Calculated properties

- MnFePtNi (Pmm2), -1.5% biaxial strain in the (001) plane: DFT-PBE net spin moment 0.00 μB per atom
- B1 Ga2 In1 N4 (Cm), 5 GPa: DFT-PBEsol longest center-to-vertex distance in the B coordination polyhedron 1.780 Å, volume strain ε_V -2.564 %
- Ir1 La1 P1 (I4_1md), ε_biax = -2.25% in the (110) plane: DFT-PBEsol lowest optical phonon frequency at Γ (imaginary shown as negative) 76.85 1/cm
- α-quartz silicon(IV) oxide, ε_biax = +0.75% in the (0001) plane: PBE+D4 theoretical minimum direct energy gap 5.829 eV [observed: unstrained SiO2 (P42/mnm): optical gap = 8.75 eV (single crystal, 290 K, optical absorption threshold)]
- ordered Mg0.5Zn0.5O (P-4m2), ε_biax = -2% in the (001) plane: HSE06@PBE theoretical E_g 3.60 eV [observed: Mg0.5Zn0.5O (alloy): band gap = 4.5 eV (film)]
- Ag1 Al2 Mn1 (P4/mmm): PET-OMat-S (machine-learned potential) (remark: without LO-TO splitting) top zone-centre optical mode 305 1/cm
- Al3 Bi2 Ga3 N4 (Cm): DFT-PBEsol crystallographic density D_x 6.817 g/cm3, mean distance to the closest neighbouring atom 2.085 Å, a-axis lattice constant 6.049 Å, b-axis length 11.24 Å, lattice parameter c 5.474 Å, ∠(a, c) of the conventional cell 90.13 degrees
- V5Ge3 (I4/mcm): DFT-PBEsol mean density of states in a window of roughly ±0.4 eV centred on E_F 0.773 states/eV per atom
- α-CsPbI3 (Pm-3m): DFT-PBE theoretical minimum direct energy gap 1.492 eV
- Fe2 Ni2 Pd1 Pt3 (Pmmm): optB88-vdW (remark: doubtful: it includes the strain energy of another functional's geometry) formation energy -0.14 eV per atom
- Al2 Ga1 N3 (Cm), 44% unlike-species pairs, Cm ordering: PET-OMAD-S (machine-learned potential) formation energy -1.20 eV per atom
- Cd1 La2 S4 (Fd-3m): DFT-PBE shear modulus (VRH average) 18.38 GPa, aggregate Young's modulus Y (VRH) 49.43 GPa, elastic constant C11 73.91 GPa, elastic constant C12 42.72 GPa, elastic constant C44 20.51 GPa
- eta-Fe5Si3, ε_biax = +1% in the (0001) plane: CHGNet 0.3.0 (machine-learned potential) strain energy 1.544 meV per atom, mean in-plane stress (negative in compression) 2.170 GPa
- Nb1 O4 Ru1 (Cmmm): DFT-PBE mean density of states in a window of roughly ±0.2 eV centred on E_F 0.688 states/eV per atom
- InGaSb2 (P3m1): DFT-PBEsol a-axis lattice constant 4.454 Å, lattice parameter c 7.351 Å, crystallographic density D_x 5.628 g/cm3, mean distance to the closest neighbouring atom 2.698 Å, shortest In–X distance (X in the first shell) 2.777 Å, longest center-to-vertex distance in the In coordination polyhedron 2.822 Å
- Ba2SrTi3O9 (P-3m1), -2% uniaxial strain along [11-20]: MACE-MPA-0 (machine-learned potential) mean atomic volume 12.7 A^3/atom
- bismuth tellurium chloride, atomically thin sheet: DFT-PBE formation energy -0.44 eV per atom
- Li2MnTa2O7 (Cmcm): PBE+U mean atomic volume 11.6 A^3/atom
- delta′-NbN (P63/mmc), +2% biaxial strain in the (0001) plane: rSCAN mean density of states in a window of roughly ±0.2 eV centred on E_F 0.212 states/eV per atom, mean Fermi speed 4.545 10⁵ m/s, strain energy 18.55 meV per atom, mean in-plane stress (negative in compression) 13.50 GPa
- In1 O3 Sc1 (Cm): DFT-PBEsol mean atomic volume 12.5 A^3/atom
- C3 Si1 (P3m1), sheared by +3.6% between the [0001] and [1-100] axes: DFT-PBEsol strain energy 6.601 meV per atom, tangential stress 7.296 GPa
- Be3 O4 Zn1 (Amm2): DFT-PBE a-axis lattice constant 2.797 Å, b-axis length 6.785 Å, lattice parameter c 7.260 Å, crystallographic density D_x 3.770 g/cm3, mean distance to the closest neighbouring atom 1.668 Å
- Li4Mg2PbSn (R-3m): SevenNet-l3i5 (machine-learned potential) mean atomic volume 19.2 A^3/atom
- As1 In2 N1 (Cm): WC mean density of states in a window of roughly ±0.4 eV centred on E_F 0.114 states/eV per atom
- ordered W0.5Mo0.5Se2 (P-6m2): DFT (LDA) theoretical minimum direct energy gap 1.320 eV [observed: W0.5Mo0.5Se2 (alloy, P63/mmc): smallest direct gap = 1.56 eV (optical absorption at room temperature)]
- Fe6PtCu (P4/mmm): PET-OMat-S (machine-learned potential) mean atomic volume 12.3 A^3/atom
- Co1 Ta1 (P-6m2): r2SCAN+rVV10 net spin moment 0.68 μB per atom
- Hf1 Mg4 O8 Sn1 (C2/m): DFT (r2SCAN) theoretical minimum direct energy gap 3.832 eV
- Al1 In3 P2 Sb2 (R3m): DFT-PBEsol lowest optical phonon frequency at Γ (imaginary shown as negative) 27.14 1/cm
- FeNi (R-3m): DFT-PBEsol crystallographic density D_x 8.845 g/cm3, mean distance to the closest neighbouring atom 2.470 Å, a-axis lattice constant 2.470 Å, lattice parameter c 12.21 Å, avg. NN distance at the Fe site (12 neighbors) 2.477 Å [observed: FeNi (tetrataenite, P4/mmm): density = 8.28 g/cm³]
- YInAlN3 (P3m1): DFT-PBE hole conductivity effective mass (directional harmonic mean) 0.682 m_e
- S2 Se5 Zn7 (R3m), +1.5% axial strain in the [0001] direction: DFT (LDA) theoretical minimum direct energy gap 1.159 eV